intermetallic MnNi6Ga (#123)
functional: LAK
remark: doubtful
volume: 11.8 Å³/atom

In2TeS4 (#12)
functional: r2SCAN+D3(BJ)
volume: 25.9 Å³/atom

ScNb3C2P2 (#156), +1% strain applied along the [1-100] axis
functional: HISS
volume: 13.7 Å³/atom

ordered Mg2Sn0.5Si0.5O4 (#156), -2% strain applied along the [1-100] axis
functional: r2SCAN
volume: 11.1 Å³/atom

calcium scandium silver sulfide Ca2ScAgS4 (#10), +1.2% strain applied along the [100] axis
functional: PBEsol
volume: 20.4 Å³/atom

cadmium gallium lead arsenide CdGa2PbAs4 (#121)
functional: r2SCAN-L
volume: 26.5 Å³/atom

gold copper germanide Au4Cu4Ge (#139)
functional: MACE-MPA-0 (machine-learned potential)
volume: 15.5 Å³/atom

ScCsSe2 (R-3m)
functional: PET-OMat-S (machine-learned potential)
volume: 29.8 Å³/atom

C6H8O4 (P1), at 4 GPa
functional: PET-MAD-S 1.6+D3(BJ) (machine-learned potential)
volume: 7.4 Å³/atom
measured: C6H8O4 (P1) at ambient pressure: volume = 9.21 Å³/atom (293 K, diffraction)

SnHg2STe2 (Imm2)
functional: PET-MAD-S 1.6 (machine-learned potential)
volume: 27.4 Å³/atom

Li6PO5I (#216)
functional: r2SCAN
volume: 11.4 Å³/atom

SrIn2S4 (I422)
functional: PET-MAD-S 1.6 (machine-learned potential)
volume: 26.2 Å³/atom
measured: SrIn2S4 (Fddd): volume = 25.66 Å³/atom (diffraction)

Ru2IrCo3Ni2 (Pmmm), +1.5% biaxial strain in the (001) plane
functional: PBEsol
volume: 11.8 Å³/atom

Sc2Sb2Se3Te3 (Pm), at 4 GPa
functional: r2SCAN+D3(BJ)
volume: 25.7 Å³/atom

ordered PbSe0.75Te0.25 (#47)
functional: GFN1-xTB (tight binding)
volume: 27.1 Å³/atom

Cd2Zn4STe2Se3 (#8), -2% biaxial strain parallel to (001)
functional: PBEsol
volume: 24.7 Å³/atom

Co2PtCu (Pmmm)
functional: EAM (force field)
volume: 11.9 Å³/atom

intermetallic Pd2Ir3Ni2 (#160)
functional: PBEsol
volume: 13.2 Å³/atom

chalcopyrite CdGeAs2
functional: r2SCAN
volume: 25.3 Å³/atom

intermetallic Ta5Nb (#164), -0.75% strain applied along the [0001] axis
functional: PBEsol
volume: 17.6 Å³/atom

ordered RbK0.25Na0.25Li0.5Te (#121)
functional: HSE06
volume: 37.4 Å³/atom

intermetallic MoRu5 (#65)
functional: revTPSS
volume: 13.7 Å³/atom

intermetallic Ta3Rh (#63)
functional: PBEsol
volume: 16.5 Å³/atom

silver tin antimonide AgSnSb (#156), +0.5% biaxial strain parallel to (0001)
functional: PBEsol
volume: 24.5 Å³/atom

magnesium zinc oxide Mg2ZnO3 (#164)
functional: PBEsol
volume: 9.5 Å³/atom

PbSi8C (#160)
functional: r2SCAN
volume: 19.7 Å³/atom

In5N2Sb3 (#44), 3 GPa
functional: PBEsol
volume: 22.0 Å³/atom

beta-InSe (P63/mmc)
functional: PET-MAD-S 1.6+D3(BJ) (machine-learned potential)
volume: 29.4 Å³/atom

Pt2Ni2GeSi3 (Pm)
functional: r2SCAN
volume: 13.8 Å³/atom

ordered Cd0.5Mg0.5S0.5Te0.5 (#119)
functional: PET-OMat-S (machine-learned potential)
volume: 23.8 Å³/atom

VAu5As (P4/mmm)
functional: HSE06
remark: not the ground state
volume: 18.7 Å³/atom

Sn7Ge5Si2 (#8)
functional: PBEsol
volume: 27.9 Å³/atom